At the PET-OMat-S+D3(BJ) (machine-learned potential) level, tetragonal barium zirconium oxide (BaZrO$_3$) (space group I4/mcm, No. 140) (biaxially strained by -1.5% in the (001) plane) shows a mean atomic volume of 15 Å^3/atom. In the lab, unstrained BaZrO3 (Pm-3m) shows a volume of 14.73 Å³/atom (diffraction).
At the SevenNet-l3i5 (machine-learned potential) level, trigonal BaMoAsO$_6$ (space group P312, No. 149) shows an elastic constant C$_{11}$ of 108.0 GPa, an elastic constant C$_{12}$ of 192.6 GPa, an elastic constant C$_{13}$ of 45.08 GPa, an elastic constant C$_{33}$ of 102.8 GPa and an elastic constant C$_{44}$ of 20.59 GPa.